First-principles data

Q: What does HSEsol give for spinel Co$_2$O$_4$Zn?
A: The calculated bandgap is 3.95 eV.
When Co2O4Zn (Fd-3m) is measured, the optical gap is 2.26 eV (film, optical transmission).

Task: estimate the G0W0@PBE result for AsK$_3$Nb$_2$Se$_{11}$ (Cc) (at the r2SCAN+rVV10 geometry).
Answer: calculated bandgap 2.11 eV

Q: What does B3LYP give for Cu$_2$S$_4$SiZn (Pmn2$_1$) (single point on the r2SCAN geometry)?
A: The calculated bandgap is 3.00 eV.
As measured, Cu2S4SiZn (Pmn21) has a band gap of 3.04 eV (orthorhombic, wurtzite-derived).

Q: What does PBEsol-1/2 give for the nickel molybdenum oxide Ni$_2$Mo$_3$O$_8$ (P6$_3$mc) (geometry: r2SCAN+U)?
A: The calculated bandgap is 0.33 eV.
In the lab, it shows a band gap of 1.7 eV (polar hexagonal A2Mo3O8 (kamiokite type), single crystal, optical transmittance).

Q: What does r²SCAN0 give for rocksalt SSm (4f electrons not frozen in the core)?
A: The calculated bandgap is 0.89 eV.
In the lab, SSm (Fm-3m) shows a band gap of 0.2 eV (semiconducting, 4f-5d separation).

Q: What does HSE06, changed by as much as spin-orbit coupling changes the semilocal one give for rock-salt BaS (Fm-3m) (on the r2SCAN+rVV10 structure)?
A: The calculated bandgap is 3.07 eV.
Measurements on it find a band gap of 3.78 eV (rock salt, indirect).

Task: estimate the evGW0 result for CsGeB3O7 (Pna21) (on the r2SCAN structure).
Answer: calculated bandgap 8.72 eV
In experiments on CsGeB3O7 (Pna21), the band gap is 5.76 eV.

Task: estimate the r²SCAN+D3 result for corundum-type Ti2O3 (R-3c).
Answer: calculated bandgap 0.00 eV
Measurements on Ti2O3 (R-3c) find a band gap of 0.1 eV (corundum, earlier experiment).

Task: estimate the PBEsol result for LiBaF3 (Pm-3m).
Answer: calculated bandgap 6.62 eV
Experimentally, LiBaF3 (Pm-3m) has an optical gap of 10.08 eV (single crystal, VUV absorption edge).

Q: What does optB88-vdW give for Br$_9$Cs$_3$Sb$_2$ (P$\bar{3}$m1)?
A: The calculated bandgap is 1.84 eV.
Experiment gives it an optical gap of 2.66 eV (powder, exciton absorption peak).

Task: estimate the PBE0 result for orthoferrite YbFeO3 (Pnma).
Answer: calculated bandgap 4.43 eV
Experimentally, YbFeO3 (Pnma) has an optical gap of 2.1 eV (orthorhombic).

Q: What does HSE06 give for B3 MgS (single point on the r2SCAN geometry)?
A: The calculated bandgap is 4.53 eV.

Q: What does HSE06, corrected for spin-orbit coupling give for PbFeO(BO3) (Pnma)?
A: The calculated bandgap is 3.55 eV.

Q: What does HSE06 give for Ba2BiInS5 (Cmc21) (on the r2SCAN+rVV10 structure)?
A: The calculated bandgap is 2.27 eV.
Experiment gives it a band gap of 1.55 eV (UV-vis-NIR optical absorption).

Q: What does CAM-B3LYP give for Na$_2$O$_{12}$Se$_4$Zn$_3$ (C2/c) (single point on the r2SCAN geometry)?
A: The calculated bandgap is 8.27 eV.

Task: estimate the r²SCANh result for Cs2SnP2Se6 (P21/c).
Answer: calculated bandgap 2.87 eV
In experiments on it, the band gap is 2.06 eV (monoclinic).

Task: estimate the HSE06+D3 result for the thallium tantalum sulfide Tl$_4$Ta$_2$S$_{11}$ (P$\bar{1}$).
Answer: calculated bandgap 2.06 eV

Q: What does CAM-B3LYP give for chalcopyrite GeP$_2$Zn (single point on the r2SCAN geometry)?
A: The calculated bandgap is 4.49 eV.
Experimentally, it has a band gap of 2.0 eV (single crystal, absorption edge and electroreflectance).

Task: estimate the HSE06 result for pyrite-type PtSb$_2$ (Pa$\bar{3}$) (single point on the r2SCAN geometry).
Answer: calculated bandgap 0.05 eV
In the lab, PtSb2 (Pa-3) shows a band gap of 0.1 eV.

Task: estimate the B3LYP result for the iron silicide FeSi$_2$ (Cmce).
Answer: calculated bandgap 1.77 eV
In the lab, it shows a band gap of 0.86 eV (β, quasidirect).

Task: estimate the PBE result for triclinic MoO$_4$Zn.
Answer: calculated bandgap 3.57 eV
In the lab, MoO4Zn (P-1) shows an optical gap of 3.96 eV (roughly, as the cut-off of a 2 mm thickness, at an unstated temperature, by optical transmission, on a single crystal).

Q: What does PBE give for hexagonal CuS?
A: The calculated bandgap is 0.00 eV.

Task: estimate the B3LYP result for CaOSZn (P6$_3$mc).
Answer: calculated bandgap 4.16 eV
In the lab, it shows a band gap of 4.27 eV (powder, diffuse reflectance).

Task: estimate the PBE0 result for inverse spinel CoGa$_2$O$_4$ (Imma).
Answer: calculated bandgap 3.36 eV
In the lab, CoGa2O4 (spinel, Fd-3m) shows a band gap of 3.55 eV.

Q: What does HSE06+D3 give for the sodium tungsten oxide Na$_2$WO$_4$ (Fd$\bar{3}$m)?
A: The calculated bandgap is 6.88 eV.

Q: What does r²SCANh give for Na2CdSnS4 (C2) (on the r2SCAN+rVV10 structure)?
A: The calculated bandgap is 3.01 eV.

Q: What does r²SCAN+D4 give for the niobium iodide NbI$_5$ (P$\bar{1}$)?
A: The calculated bandgap is 0.94 eV.
In the lab, NbI5 (phase not stated) shows a band gap of 1.0 eV.

Task: estimate the PBEsol result for half-Heusler NiSbY.
Answer: calculated bandgap 0.31 eV

Q: What does G0W0@HSE06 give for B$_2$Bi$_2$O$_7$Zn (Pba2) (single point on the r2SCAN geometry)?
A: The calculated bandgap is 4.70 eV.
When B2Bi2O7Zn (phase not stated) is measured, the band gap is 3.03 eV.

Q: What does HSE06 give for B$_4$O$_7$Pb (Pmn2$_1$)?
A: The calculated bandgap is 5.63 eV.

Task: estimate the QSGW with the vertex result for CsS$_2$Sb (P2$_1$/c) (at the r2SCAN+rVV10 geometry).
Answer: calculated bandgap 3.29 eV

Q: What does r²SCAN0 give for K4Ge(P2S6)2 (C2/c)?
A: The calculated bandgap is 4.30 eV.
Experiment gives K4Ge(P2S6)2 (monoclinic) a band gap of 3.0 eV (single crystal).